Computed values

We ran r2SCAN on Hg2Zn3S4Se [I-4m2] and found that its me* is 0.12 m₀. When NiCl2 (nickel dichloride) [P21/c] is calculated with HSE06, the calculated band-gap energy is 2.7 eV. As measured, NiCl2 (R-3m) has a band gap of 4.7 eV (single crystal, 100 K, photoconductivity). When Cl6 Fe2 Pb1 [P-31m] is calculated with PBEsol+SOC, the DOS within ~0.2 eV of EF is 1.078 states/eV per atom, the largest on-site spin moment is 3.493 μB and the maximum magnitude of the site-projected orbital moment is 0.144 μB. When S7 Ta1 Te1 W3 [P3m1] is calculated with TASK, the DOS within ~0.4 eV of EF is 0.191 states/eV per atom. When Ag1 Bi1 Cs1 Rb1 [Ama2] is calculated with SCAN, the relative energy vs. the P21/m polymorph is 7.60 meV/atom. We ran PET-OMat-S (machine-learned potential) on Li8 Pt1 [I4/mmm] and found that its B0 is 21 GPa. We ran r2SCAN on B2 Ce3 N3 Ni2 [I4/mmm] (+0.5% biaxial strain in the (001) plane) and found that its perpendicular strain ε⊥ along the (001) normal is -0.338 %. When Ba1 Nb2 O8 Pb2 [R3m] is calculated with HSE06, the calculated minimum direct band gap is 5.133 eV. We ran r2SCAN on Ga4 La3 Rh4 [Immm] and found that its E_f is -0.9 eV per atom. We ran LDA on Fe1 Pt2 Zn1 [P4/mmm] (+2.4% biaxial strain in the (001) plane) and found that its cell volume per atom is 14 Å^3/atom. We ran r2SCAN on Ba1 Mn4 P4 Y1 [P4/mmm] (at 3 GPa) and found that its B0 is 118 GPa. We ran GW (G0W0@PBEsol) on Cu7 In1 O4 [C2/m] and found that its calculated band-gap energy is 0.5 eV.